GGA-PBEsol run on hcp Mg (space group P63/mmc), -3.6% biaxial strain in the (11-20) plane finished: min. optical phonon freq. at Γ (imag. as negative) = 125.2 cm-1
GGA-PBEsol run on SrTiO3 (space group P4mm, #99) finished: min. optical phonon freq. at Γ (imag. as negative) = -32.18 cm-1, average electronic part of the relative permittivity = 6.259, long-wavelength index of refraction (isotropic average) = 2.502; vs experiment: SrTiO3 (Pm-3m): refractive index = 2.49; SrTiO3 (cubic perovskite, Pm-3m): electronic permittivity = 5.1 (single crystal, ellipsometry)